First-principles data

| crystal | symmetry | observed | functional | remark | result |
|---|---|---|---|---|---|
| monoclinic niobium triselenide | P2₁/m | - | BLYP | it relaxed far from the starting structure | magnetic moment 0.00 μB/atom |
| cubic SrTiO3 | Pm-3m | formation enthalpy -1671 kJ/mol, or -3.463 eV/atom (298 K, Kubaschewski's thermochemical tables) | PET-OMATPES (a learned potential that was trained on r2SCAN), at its own relaxed structure and not DFT's | - | ΔHf -3.43 eV atom⁻¹ |